DFT results

AlIn2GaP3Sb (Pm), +0.8% biaxial strain in the (001) plane
functional: HSE06
V/N: 25.4 Å³/atom

CrAl3 (I4/mmm), uniaxial strain ε = -1% along [001]
functional: r²SCAN
remark: not the ground state; doubtful
V/N: 14.6 Å³/atom

LaZn2GeC (Cmcm), (001) in-plane biaxial strain of +1.6%
functional: PBEsol
V/N: 17.4 Å³/atom

Sc6C (P-31m)
functional: r²SCAN
V/N: 22.4 Å³/atom

CuHg2GaS4 (C2)
functional: PBEsol
V/N: 21.6 Å³/atom

HfPt6Al (Amm2)
functional: MACE-MPA-0 (machine-learned potential)
V/N: 15.7 Å³/atom

Al7PAs2Sb4 (R3m)
functional: r²SCAN
V/N: 26.2 Å³/atom

Na2LiMnH6 (P-3m1)
functional: LDA
V/N: 10.5 Å³/atom

Sc3Ag3VTe8 (R-3m), at 6 GPa
functional: PET-OMat-S (machine-learned potential)
V/N: 25.1 Å³/atom

NiCuSn2 (P21/m)
functional: PBEsol
V/N: 16.8 Å³/atom

LuCuSSe (C2/m)
functional: r²SCAN
V/N: 21.1 Å³/atom

MnFePtNi9 (P4mm), (001) in-plane biaxial strain of -3.6%
functional: PBEsol
V/N: 10.7 Å³/atom

WRu3O8 (C2/m), at 5 GPa
functional: MS-PBEl
V/N: 10.7 Å³/atom

plutonium(III) oxysulfide (P-3m1)
functional: r²SCAN
V/N: 17.7 Å³/atom
expt.: volume = 18.13 Å³/atom (diffraction)

In4GaB2As7 (Imm2)
functional: MACE-MPA-0 (machine-learned potential)
V/N: 23.9 Å³/atom

γ-magnesium orthogermanate, P = 5 GPa
functional: r²SCAN+D3(BJ)
V/N: 9.7 Å³/atom
expt.: Mg2GeO4 (Fd-3m) at ambient pressure: volume = 10.01 Å³/atom (diffraction)

BaAg2As2 (I4/mmm)
functional: SevenNet-l3i5 (machine-learned potential)
V/N: 24.3 Å³/atom
expt.: volume = 23.02 Å³/atom (295 K, diffraction)

Cr3AgO8 (C2/m)
functional: PBEsol
V/N: 13.1 Å³/atom

Sn6CO2 (P-31m)
functional: PBEsol
V/N: 19.8 Å³/atom

TiNbPb2As2 (P4mm)
functional: r²SCAN
V/N: 21.4 Å³/atom

NaLi2AcP2 (P-3m1)
functional: r²SCANh
V/N: 20.2 Å³/atom

CdClI (P21/m)
functional: HSE06+D3
V/N: 32.6 Å³/atom

Al5SiS4 (I4/m)
functional: LDA
V/N: 16.6 Å³/atom

BaTiTe3 (P3m1)
functional: r²SCAN
V/N: 34.0 Å³/atom